DFT results

Calculations on substitutional Pb on the As site (next to 3 Ca and 6 Cd) in Al1 As1 Ca2 Cd2 [No. 174] (site fraction 1/6) with DFT (PBEsol) yield a lattice parameter along the a axis of 7.455 angstrom, a lattice parameter c of 8.752 angstrom, an average bond length at the dopant site (9 nearest neighbors) of 3.087 angstrom and a relative change in volume per atom of 1.257 %.

Calculations on WNb [Cmmm] with DFT-LDA yield a lattice parameter along the a axis of 3.186 angstrom, a unit-cell parameter b of 4.493 angstrom, a lattice parameter c of 4.517 angstrom, a D_calc of 14.21 g/cm³, a mean NN distance of 2.754 angstrom and a separation of the closest pair of atoms of 2.754 angstrom.

With PBE+D3(BJ), we obtain for Sb on a lattice site in trigonal Se [No. 154] (3.7% Sb-doped) a lattice parameter along the a axis of 4.123 angstrom, a lattice parameter c of 5.166 angstrom, an average bond length at the dopant site (2 nearest neighbors) of 2.671 angstrom and a relative change in volume per atom of 3.295 %.

With DFT-LDA, we obtain for In on a lattice site in fcc Au (6.25% In-doped) a lattice parameter along the a axis of 4.061 angstrom, an average bond length at the dopant site (12 nearest neighbors) of 2.875 angstrom and a relative change in volume per atom of 1.163 %.

With DFT (PBEsol), we obtain for C2 Ta1 V1 [No. 166] a lattice parameter along the a axis of 3.049 angstrom, a lattice parameter c of 14.75 angstrom, a D_calc of 10.74 g/cm³, a mean NN distance of 2.129 angstrom and a separation of the closest pair of atoms of 2.110 angstrom.

Calculations on ordered SnSe₀.₅Te₀.₅ [No. 12] with rev-vdW-DF2 yield a lattice parameter along the a axis of 12.14 angstrom, a unit-cell parameter b of 4.380 angstrom, a lattice parameter c of 8.838 angstrom, a D_calc of 6.278 g/cm³, a mean NN distance of 2.851 angstrom and a lattice angle β of the conventional cell of 90.91 degrees.

With DFT (PBEsol), we obtain for ordered Sn₀.₅Si₀.₅O₂ [No. 20] a lattice parameter along the a axis of 7.210 angstrom, a unit-cell parameter b of 7.235 angstrom and a lattice parameter c of 7.475 angstrom.

Calculations on substitutional As on the S site in Bi2 S1 Sb2 Te5 [No. 6] (site fraction 1/4) with r2SCAN+D3(BJ) yield a lattice parameter along the a axis of 7.438 angstrom, a unit-cell parameter b of 4.264 angstrom, a lattice parameter c of 10.51 angstrom, an average bond length at the dopant site (3 nearest neighbors) of 2.791 angstrom and a relative change in volume per atom of -1.187 %.

Calculations on substitutional Bi on the Se site (site 2 of 2) in Ge4 Se2 Sn1 Te3 [No. 8] (site fraction 1/6) with DFT (PBEsol) yield a lattice parameter along the a axis of 7.379 angstrom, a unit-cell parameter b of 4.113 angstrom, a lattice parameter c of 16.99 angstrom, an average bond length at the dopant site (6 nearest neighbors) of 2.931 angstrom and a relative change in volume per atom of 1.035 %.

Calculations on substitutional Ti on the Hf site (site 2 of 2) in Hf2 S8 Sn1 Zr1 [No. 10] (site fraction 1/4) with PBE+D3(BJ) yield a lattice parameter along the a axis of 6.255 angstrom, a unit-cell parameter b of 3.596 angstrom, a lattice parameter c of 11.47 angstrom, an average bond length at the dopant site (6 nearest neighbors) of 2.462 angstrom and a relative change in volume per atom of -2.051 %.

With DFT (PBEsol), we obtain for WSiC2 [R3m] a lattice parameter along the a axis of 3.089 angstrom and a lattice parameter c of 16.75 angstrom.

With DFT (PBE), we obtain for ordered GaP₀.₅Sb₀.₅ [No. 156] a lattice parameter along the a axis of 4.131 angstrom, a lattice parameter c of 6.836 angstrom, a D_calc of 4.802 g/cm³, a mean NN distance of 2.470 angstrom and a separation of the closest pair of atoms of 2.394 angstrom.

Calculations on rock-salt ZnO [Fm-3m] with DFT (PBEsol) yield a lattice parameter along the a axis of 4.265 angstrom, a D_calc of 6.966 g/cm³, a mean NN distance of 2.133 angstrom and a separation of the closest pair of atoms of 2.133 angstrom. In the lab, it shows a = 4.28 Å (rock salt, high-pressure allotrope) and a density of 6.91 g/cm³ (rock salt).

With r2SCAN meta-GGA, we obtain for Pb substituting for In in Y3InN4 [I4/mmm] (1 in 4) a lattice parameter along the a axis of 4.861 angstrom, a lattice parameter c of 9.775 angstrom, an average bond length at the dopant site (6 nearest neighbors) of 2.526 angstrom and a relative change in volume per atom of 1.460 %.

With DFT (PBEsol), we obtain for substitutional Fe on the Mo site in a sheet of Mo1 S2 (site fraction 1/12) a lattice parameter along the a axis of 3.136 angstrom, a vertical height h between the lowest and highest atoms of 3.134 angstrom, an average bond length at the dopant site (6 nearest neighbors) of 2.267 angstrom and an areal strain based on area per atom of -0.326 %.

Calculations on Hf1 O8 Ti2 W1 [No. 35] with DFT (PBE) yield a lattice parameter along the a axis of 6.658 angstrom, a unit-cell parameter b of 6.771 angstrom and a lattice parameter c of 6.113 angstrom.

With DFT (PBE), we obtain for As6 Pb1 Sn2 Zn3 [No. 115] a lattice parameter along the a axis of 4.251 angstrom, a lattice parameter c of 17.78 angstrom, a D_calc of 5.635 g/cm³, a mean NN distance of 2.544 angstrom and an As–neighbour distance averaged over the 4 closest atoms of 2.595 angstrom.

Calculations on Ga1 In1 O3 [No. 148] with DFT (PBEsol) yield a lattice parameter along the a axis of 5.233 angstrom and a lattice parameter c of 14.07 angstrom.

With DFT (PBEsol), we obtain for Sn substituting for Zr (site 1 of 2) in HfZr4N5 [R-3m] (8.33% Sn) a lattice parameter along the a axis of 3.219 angstrom, a lattice parameter c of 39.57 angstrom, an average bond length at the dopant site (6 nearest neighbors) of 2.273 angstrom and a relative change in volume per atom of 1.038 %.

Calculations on CdHgTe2 [P-4m2] with r2SCAN meta-GGA yield a lattice parameter along the a axis of 4.646 angstrom and a lattice parameter c of 6.558 angstrom.

Calculations on molybdomenite (PbSeO₃) with rVV10 yield a lattice parameter along the a axis of 4.535 angstrom, a unit-cell parameter b of 5.611 angstrom, a lattice parameter c of 6.697 angstrom, a D_calc of 6.800 g/cm³, a mean NN distance of 1.905 angstrom and a lattice angle β of the conventional cell of 106.7 degrees. In experiments on PbSeO3 (P21/m), a = 4.544, b = 5.514, c = 6.634 Å (single crystal, single-crystal X-ray diffraction, on the paper's own axes) and the density is 7.07 g/cm³ (molybdomenite).

With DFT-LDA, we obtain for substitutional Sb on the Zn site in ordered Cd₀.₇₅Zn₀.₂₅S [No. 156] (biaxially strained by -2.4% in the ordered crystal's own (0001) plane, 1 out of 4) a lattice parameter along the a axis of 3.875 angstrom, a lattice parameter c of 13.68 angstrom, an average bond length at the dopant site (4 nearest neighbors) of 2.689 angstrom and a relative change in volume per atom of 1.413 %.

Calculations on Sb substituting for Ti in cubic SrTiO3 [Pm-3m] (1 in 7) with r2SCAN meta-GGA yield a lattice parameter along the a axis of 3.933 angstrom, an average bond length at the dopant site (6 nearest neighbors) of 1.962 angstrom and a relative change in volume per atom of 1.489 %.

Calculations on TiCo2Al [P4/mmm] with DFT (PBE) yield a lattice parameter along the a axis of 2.942 angstrom, a lattice parameter c of 5.773 angstrom, a D_calc of 6.404 g/cm³, a mean NN distance of 2.531 angstrom and a separation of the closest pair of atoms of 2.530 angstrom.

Calculations on Al1 Sb1 [No. 216] with DFT (PBE) yield a lattice parameter along the a axis of 6.222 angstrom. When it is measured, a = 6.13 Å (zincblende, 293 K).

With rev-vdW-DF2, we obtain for GeSb2STe3 [R3m] a lattice parameter along the a axis of 4.190 angstrom and a lattice parameter c of 39.85 angstrom.

With DFT (PBEsol), we obtain for substitutional Pt on the Pd site in Lu1 Pd3 [No. 221] (site fraction 1/24) a lattice parameter along the a axis of 4.018 angstrom, an average bond length at the dopant site (12 nearest neighbors) of 2.841 angstrom and a relative change in volume per atom of 0.030 %.

Calculations on betaII-Li₃VO₄ with DFT (PBEsol) yield a lattice parameter along the a axis of 6.295 angstrom, a unit-cell parameter b of 5.423 angstrom and a lattice parameter c of 4.922 angstrom. Experiment gives it a = 6.326, b = 5.446, c = 4.947 Å (diffraction, on the paper's own axes).

Calculations on ordered PbGe₂.₅Si₂.₅ [No. 156] with r2SCAN meta-GGA yield a lattice parameter along the a axis of 4.088 angstrom and a lattice parameter c of 20.10 angstrom.

With DFT (PBEsol), we obtain for a (111) surface slab of H2 La1 (thickness ≈ 10 Å) a lattice parameter along the a axis of 3.956 angstrom and a vertical height h between the lowest and highest atoms of 8.002 angstrom.

Calculations on As1 Cd1 Pd5 [No. 123] with r2SCAN meta-GGA yield a lattice parameter along the a axis of 4.009 angstrom and a lattice parameter c of 7.062 angstrom. When it is measured, a = 3.976, c = 6.987 Å (powder XRD).

Calculations on substitutional O on the N site in N1 Zr1 [No. 164] (site fraction 1/18) with DFT (PBEsol) yield a lattice parameter along the a axis of 3.157 angstrom, a lattice parameter c of 5.675 angstrom, an average bond length at the dopant site (6 nearest neighbors) of 2.348 angstrom and a relative change in volume per atom of -0.119 %.